Calculations on Cu1 Pt3 (Pmmm) with r2SCAN yield a density of states within about 0.2 eV of the Fermi energy of 1.298 states/eV per atom and a mean Fermi speed of 2.808 10⁵ m/s.
Calculations on orthorhombic strontium stannate (Pnma) with PBE yield a longest Sr–neighbour distance in the first coordination sphere of 2.885 angstrom.
Calculations on beta-brass (ZnCu) (Pm-3m) with PET-OMat-S (machine-learned potential) yield an atomic volume of 13.0 Å³/atom. In experiments on it, the volume is 12.77 Å³/atom (diffraction).
Calculations on KFeSe2 (C2/c) (+0.75% biaxial strain in the (001) plane) with PBEsol yield an a-axis length of 7.170 angstrom, a lattice constant b of 11.61 angstrom, a unit cell dimension c of 5.409 angstrom, a crystal density of 4.045 g cm⁻³, a mean nearest-neighbour distance of 2.565 angstrom and a smallest first-neighbour distance of selenium of 2.309 angstrom.